First-principles data

At the r2SCAN+rVV10 level, trigonal titanium disulfide (TiS₂) (#164) shows a cell volume per atom of 19.2 Å^3/atom. Experiment gives it a volume of 19.14 Å³/atom (diffraction). According to PBE, trigonal ordered CdS₀.₅Se₀.₅ (#156) (+1.5% strain along the [0001] axis, no transverse cell relaxation) has an E(ε) − E(0) of 1.207 meV/atom and an applied uniaxial stress (σ > 0 for tension) of 1.192 GPa. At the PET-OMat-S (machine-learned potential) level, rhombohedral Bi₂SbCl (#166) shows an enthalpy of formation of -0.13 eV/atom. At the PBEsol level, SrPbTi2O6 (P4mm) (remark: doubtful) shows a CBM effective mass of 0.63 m_0. At the PBE level, tetragonal RbCuGaN₂ (#115) shows a cell volume per atom of 17.9 Å^3/atom. At the r2SCAN level, a sheet of SnPtS2Se2 (+0.5% uniaxial strain in its plane, at right angles to a shortest lattice vector) shows a direction-averaged hole mass m_h (harmonic mean) of 0.416 m_0, an E(ε) − E(0) of 0.215 meV/atom and an in-plane uniaxial stress (+ tensile, − compressive) of 0.388 N/m. At the PBE level, delta-HAlO₂ (#31) (under 2.5 GPa pressure) shows a calculated smallest valence-to-conduction band gap at the same k-point of 5.866 eV. According to MACE-MPA-0 (machine-learned potential), cubic LuBiAl₂O₆ (#225) (under 9 GPa pressure) has a cell volume per atom of 10.0 Å^3/atom. According to PBE, orthorhombic RuCoCuAl₃ (#38) has a cell volume per atom of 12.9 Å^3/atom. At the EAM (force field) level, tetragonal PtAu (#123) (+1% (110) biaxial strain) shows an E(ε) − E(0) of 1.974 meV/atom and an average in-plane normal stress (+ tensile, − compressive) of 1.321 GPa. At the PET-OMat-S (machine-learned potential) level, trigonal HfWCrC₃ (#156) shows an elastic stiffness coefficient c44 of 195.2 GPa, a Poisson's ratio (Voigt–Reuss–Hill average) of 0.245, an aggregate compressional wave velocity V_P of 6.352 km s⁻¹, a speed of sound (shear waves, polycrystal) of 3.690 km s⁻¹ and a θ_D from the mean sound velocity of 556.6 K. At the PBEsol level, rhombohedral Na₂Ni₃SbO₈ (#166) shows a calculated density of 5.000 g/cc, a mean distance to the closest neighbouring atom of 1.996 angstrom, an a of 6.035 angstrom, a c lattice constant of 14.90 angstrom and a mean bond length between the Na site and its 4 nearest neighbours of 2.145 angstrom. According to MS2, hexagonal tin dioxide (SnO₂) (#180) (remark: doubtful) has a direction-averaged hole mass m_h (harmonic mean) of 8.598 m_0. At the GFN1-xTB (tight binding) level, moissanite-6H (silicon carbide) (ε_[112̄0] = -0.5%, uniaxial) shows a calculated E_g of 2.24 eV. Measurements on unstrained SiC (6H, P63mc) find a band gap of 2.86 eV (298 K, indirect). According to PBEsol, HfO2 (P42/nmc) has a static dielectric constant ε_0 of 53.9. When HfO2 (phase not stated) is measured, the static permittivity is 25 (bulk value). At the rigid-ion Morse (force field) level, cubic titanium orthosilicate (TiSiO₄) (#216) shows a K_0 of 109 GPa.